According to PET-OMat-S+D3(BJ) (machine-learned potential), orthorhombic TiLa2O5 (ε_[100] = +1.6%, uniaxial) has an energy difference ΔE with respect to the unstrained lattice of 1.367 meV/atom and a uniaxial stress (tension positive) of 1.792 GPa. According to PET-MAD-S 1.6+D3(BJ) (machine-learned potential), Al2Cu2Se3Te [C2] has a cell volume per atom of 22.6 Å^3/atom. At the PBEsol level, ScMn2SbO6 [Fm-3m] (remark: not the ground state) shows a formation energy of -1.50 eV per atom. According to PBE, zinc-blende cadmium telluride [F-43m] (remark: without LO-TO splitting) has a highest-frequency Γ mode without LO–TO splitting of 131 cm⁻¹. Experimentally, it has a highest zone-centre phonon of 141 cm⁻¹ (Raman scattering). At the PBEsol level, NiCu8Sb3 [I-4m2] shows a unit cell dimension a of 3.824 Å, a c of 22.95 Å, a ρ of 9.228 g/cc, an average nearest-neighbor distance ⟨d_NN⟩ of 2.677 Å, a min. Sb–1NN distance of 2.646 Å and a longest center-to-vertex distance in the Sb coordination polyhedron of 2.737 Å. According to r²SCAN, FeRhO3 [Pnma] has a maximum local spin moment of 3.970 Bohr magnetons. At the r²SCAN level, GeIn [Pm-3m] shows a calculated energy band gap of 0.00 eV. At the HSE06+D4 level, GaCuSiO4 [Cc] (-1.5% isotropic strain within the (001) plane) shows a calculated energy band gap of 1.65 eV. At the rev-vdW-DF2 level, SnGe7S2Se6 [Pm] (-0.8% isotropic strain within the (001) plane) shows a unit cell dimension a of 4.320 Å, a lattice parameter b of 3.855 Å, a c of 22.18 Å, a ρ of 5.237 g/cc, an average nearest-neighbor distance ⟨d_NN⟩ of 2.554 Å and a min. Sn–1NN distance of 2.672 Å. At the r2SCAN+D3(BJ) level, SnZrTe4 [P-3m1] shows a ρ of 6.258 g/cc, an average nearest-neighbor distance ⟨d_NN⟩ of 2.924 Å, a unit cell dimension a of 4.052 Å, a c of 13.44 Å and a ⟨d⟩ from the Te site to its 3 NNs of 2.924 Å. According to LDA, TaSbO5 [Pm] (remark: doubtful) has an average nearest-neighbor distance ⟨d_NN⟩ of 1.913 Å, a lattice parameter b of 3.813 Å, a c of 6.692 Å and a ⟨d⟩ from the Sb site to its 6 NNs of 1.968 Å. At the PBE level, PbZn [Pm-3m] shows a cell volume per atom of 24.5 Å^3/atom. According to r²SCAN, stannite HgCu2SiTe4 [I-42m] has a melting point of 784.4 K. When HgCu2SiTe4 (I-42m) is measured, the melting point is 898 K. According to HSE06, MoSnZr2S8 [P2/m] has a calculated energy band gap of 0.00 eV. According to PBEsol, I-gold(I) bromide has a calculated energy band gap of 1.63 eV. According to AM05, LuPb2TaO6 [P4/mmm] (remark: doubtful) has a hole eff. mass (directional harmonic avg.) of 0.804 m₀. At the CHGNet 0.3.0 (machine-learned potential) level, hcp Cd [P63/mmc] (-4.5% biaxial strain in the (10-10) plane) shows a cell volume per atom of 22.4 Å^3/atom. Measurements on unstrained Cd (P63/mmc) find a volume of 21.59 Å³/atom (diffraction). According to r²SCAN, SnGe2Si5 [P3m1] (at p = 2 GPa) has a cell volume per atom of 21.8 Å^3/atom. According to LDA, lithium sulfide [Fm-3m] has a cell volume per atom of 14.4 Å^3/atom. In the lab, Li2S (Fm-3m) shows a volume of 15.62 Å³/atom (diffraction). At the PBEsol level, BiRuFe2O6 [R3] shows a magnetic moment per atom of 0.10 Bohr magnetons per atom. At the MACE-MPA-0 (machine-learned potential) level, Al2In3P5 [Imm2] shows a bulk modulus K of 83 GPa. According to r²SCAN, PdPtMg2 [Fm-3m] (ε_[111] = -0.5%, uniaxial) has a unit cell dimension a of 6.279 Å, a ρ of 9.395 g/cc, an average nearest-neighbor distance ⟨d_NN⟩ of 2.707 Å, a min. Pt–1NN distance of 2.708 Å, a longest center-to-vertex distance in the Pt coordination polyhedron of 2.722 Å and a mean transverse normal strain of 0.119 %. According to r²SCAN, α-NaFeO2-type potassium bismuth sulfide has a formation energy of -0.94 eV per atom. At the PBEsol level, Mg2Cu2S3Se [P3m1] shows a ρ of 3.563 g/cc, an average nearest-neighbor distance ⟨d_NN⟩ of 2.313 Å, a unit cell dimension a of 3.845 Å, a c of 12.77 Å and a ⟨d⟩ from the Cu site to its 4 NNs of 2.313 Å.